{"compound": "LiNaAg2O2", "space_group": "C2/c", "system": "Co substituting for Li, 1 in 4", "method": "PBE", "ΔE_sub [eV]": 3.11}
{"compound": "GeCrTe3", "space_group": "R-3, #148", "method": "rev-vdW-DF2", "atomic volume [Å³ per atom]": 27.8, "observed": "volume 27.36 Å³/atom (270 K, diffraction)"}
{"compound": "D019 WCo3", "space_group": "P63/mmc", "system": "(0001) surface, 6.1 Å film", "method": "PBE", "surface energy per unit area [J/m2]": 2.75}
{"compound": "Ga3AlS6", "space_group": "R3, #146", "method": "PBEsol", "E_f [eV per atom]": -0.70}
{"compound": "AlSc2InN4", "space_group": "I4/mmm, #139", "system": "S_N defect (next to 1 Al, 1 In and 4 Sc), 1 in 16", "method": "SevenNet-0 (machine-learned potential)", "ΔE_sub [eV]": 1.42}
{"compound": "Na5ReO6", "space_group": "C2/m, #12", "system": "neutral V_Na defect (site 1 of 3), 36-atom cell", "method": "PBE", "total spin magnetic moment of the cell [μB]": 0.999, "highest spin moment of any atom [μB]": 0.126}
{"compound": "CoCu", "space_group": "P-6m2, #187", "system": "(11-20) surface plane, 7.4 Å film", "method": "PW91", "net spin moment [μB per atom]": 0.81}
{"compound": "GaAlO3", "space_group": "R32, #155", "method": "MACE-MPA-0 (machine-learned potential)", "atomic volume [Å³ per atom]": 9.3}
{"compound": "K2O6BrCl", "space_group": "R3m, #160", "method": "GW (G0W0@PBE)", "calculated energy band gap [eV]": 7.40}
{"compound": "Sr2CaPbO", "space_group": "P4/mmm, #123", "method": "LAK", "atomic volume [Å³ per atom]": 27.0}
{"compound": "HfZr2S6", "space_group": "P-3m1", "system": "(0001) surface, 8.7 Å film", "method": "r2SCAN", "E_vac − E_CBM [eV]": 4.71}
{"compound": "InGaAlN3", "space_group": "Cm", "system": "(010) surface, 6.5 Å film", "method": "PBEsol", "surface energy per unit area [J/m2]": 1.82}